| Formula | Symmetry | Case | Theory | Remark | Result | experimental value |
|---|---|---|---|---|---|---|
| Ti4MoCo3 | P4/mmm | - | DFT-HSE06 | - | volume 14 Å³/atom | - |
| rhombohedral VS2 | R-3m, no. 166 | +1.6% (0001) biaxial strain, out-of-plane dimension fixed | HSE06+D3(BJ) | without LO-TO splitting | highest zone-center phonon 459 cm-1 | unstrained VS2 (P-3m1): highest zone-centre phonon = 390 cm⁻¹ (powder, 5 K, far-infrared absorption in a CsI pellet) |
| Sc3RhIn3Si2 | P-62m | - | PET-OMAD-S (machine-learned potential) | without LO-TO splitting | highest zone-center phonon 319 cm-1 | - |
| cubic Fr2LuInI6 | Fm-3m, no. 225 | - | DFT (LDA) | doubtful: it includes the strain energy of another functional's geometry | formation energy -1.5 eV/atom | - |
| AgAuAs2O4 | Pm | - | DFT (LDA) | - | volume 13 Å³/atom | - |
| orthorhombic BaSrPt2Ge6 | Amm2, no. 38 | -1.5% strain along [001], no Poisson relaxation | r2SCAN+SOC | - | density of states within about 0.2 eV of the Fermi level 0.307 states/eV per atom; energy relative to the unstrained cell 2.193 meV/atom; uniaxial stress, positive in tension -2.276 GPa | - |
| tetragonal LaIr2Al2 | I4/mmm, no. 139 | - | r2SCAN+SOC | - | density of states within about 0.2 eV of the Fermi level 0.504 states/eV per atom | - |
| triclinic Cu2GaAlSe2S2 | P1, no. 1 | - | PET-OMat-S (machine-learned potential) | - | bulk modulus 70 GPa | - |
| orthorhombic Li2SiSe3 | Imm2, no. 44 | - | DFT-PBEsol | without LO-TO splitting | highest zone-center phonon 474 cm-1 | - |
| hexagonal Nb4AuZnC2 | P-6m2, no. 187 | - | DFT-r2SCAN | - | density 9.257 g/cm³; mean distance to the nearest neighbour 2.353 Å; lattice constant a 3.150 Å; lattice constant c 13.73 Å; mean distance from the Zn site to its 12 nearest neighbours 3.004 Å | - |
| tetragonal ordered InP0.8Sb0.2 | I-4, no. 82 | - | PBEsol0 | - | calculated smallest direct gap 1.556 eV | - |
| orthorhombic InGa3P2As2 | Amm2, no. 38 | - | DFT-PBEsol | without LO-TO splitting | highest zone-center phonon 343 cm-1 | - |
| PdPtBr6 | R-3 | - | SOGGA | - | shear modulus (Hill average) 11.79 GPa; Young's modulus (Hill average) 32.28 GPa; elastic constant C11 54.04 GPa; elastic constant C12 25.97 GPa; elastic constant C13 35.62 GPa; elastic constant C33 80.33 GPa | - |
| rutile TiO2 | - | - | DFT-HSE06 | - | lowest optical phonon at the zone centre (negative if imaginary) 76.37 cm⁻¹ | - |
| orthorhombic Ga3AlAsSb3 | Pmm2, no. 25 | - | DFT (LDA) | - | volume 26 Å³/atom | - |
| rhombohedral ordered In0.5Ga0.5N | R-3m, no. 166 | -0.8% (10-10) biaxial strain | DFT-r2SCAN | - | energy relative to the unstrained cell 1.791 meV/atom; mean in-plane stress, positive in tension -3.109 GPa | - |